Calculated properties

We ran PET-MAD-S 1.6 (machine-learned potential) on GaAlB2P4 [P3m1] and found that its formation energy is -0.3 eV/atom.
We ran HSE on MgAl2SnO6 [R3] and found that its calculated band gap is 5.2 eV.
We ran GGA-PBEsol on RbNaBi2Ti4O12 [Amm2] (on the lattice of KNaBi2Ti4O12) (remark: doubtful: it relaxed to a cell whose proportions differ from the given one's by over 8%) and found that its hole mass (harmonic mean over directions) is 1.503 m_e.
We ran evGW0+BSE on orthorhombic NaNCO [Cmcm] (at the lattice parameters of AgNCO) and found that its binding energy of the lowest direct exciton is 3.461 eV, its energy of the lowest bright exciton is 8.103 eV and its refractive index at 589 nm with excitons is 1.516.
We ran PET-OMat-S (machine-learned potential) on orthorhombic AgCNS [Pnnm] and found that its volume is 22 Å³/atom. Measurements on it find a volume of 20.16 Å³/atom (diffraction).
We ran r2SCANh on Ta2VO6 [P42/mnm] (-1% biaxial strain in the (100) plane) (remark: not the ground state) and found that its calculated band gap is 1.1 eV.
We ran GGA-PBEsol on trigonal ordered Mg0.5Hg0.25Zn0.25Te [P3m1] and found that its volume is 32 Å³/atom.
When triclinic C16H14IN3Se2 [P1] is calculated with HSE06+D3(BJ) (remark: doubtful), the electron effective mass is 3.23 m_e.
When monoclinic ordered YTa0.5Nb0.5O4 [P2] is calculated with MACE-MPA-0+D3(BJ) (machine-learned potential) (remark: without LO-TO splitting), the highest zone-center phonon is 776 cm-1.
We ran HSE06+D3 on orthorhombic AlInSe3 [Cmc21] (ε_biax = -1.5% in the (010) plane) and found that its calculated smallest direct gap is 2.248 eV, its energy relative to the unstrained cell is 4.470 meV/atom and its mean in-plane stress, positive in tension is -1.805 GPa.
When trigonal Al6RhCoW4 [P-3m1] is calculated with GGA-PBEsol, the volume is 14 Å³/atom.
We ran optPBE-vdW on monoclinic Sn2HfS2Se4 [Cm] (remark: doubtful) and found that its hole mass (harmonic mean over directions) is 0.439 m_e.
We ran PET-OMat-S (machine-learned potential) on triclinic HgAg2GeSe2Te2 [P1] (P1-ordered, unlike-pair fraction 50%) and found that its shear modulus (Hill average) is 8.22 GPa, its Young's modulus (Hill average) is 22.49 GPa, its highest zone-centre vibration of the computed cell is 233.0 cm⁻¹, its energy relative to the C2 order is 49.13 meV/atom, its Poisson's ratio (Hill average) is 0.368 and its longitudinal speed of sound in a polycrystal is 2.557 km/s.
We ran DFT-LDA on trigonal TaO2 [P-3m1] and found that its volume is 12 Å³/atom. In experiments on TaO2 (I41/a), the volume is 11.31 Å³/atom (diffraction).
We ran AM05 on tetragonal RuNb2 [I4/mmm] and found that its density of states within about 0.2 eV of the Fermi level is 0.940 states/eV per atom and its mean Fermi velocity is 3.896 10⁵ m/s.
When tetragonal Pd2Ag2Ba2Sb3 [I-4m2] is calculated with HSE, the density of states within about 0.2 eV of the Fermi level is 0.159 states/eV per atom.